Simulation summary

DFT-r2SCAN gives SrCuF4 (I4/mcm) an atomic volume of 14.1 Å3/atom. In experiments on SrCuF4 (I4/mcm), the volume is 14.16 Å³/atom (diffraction).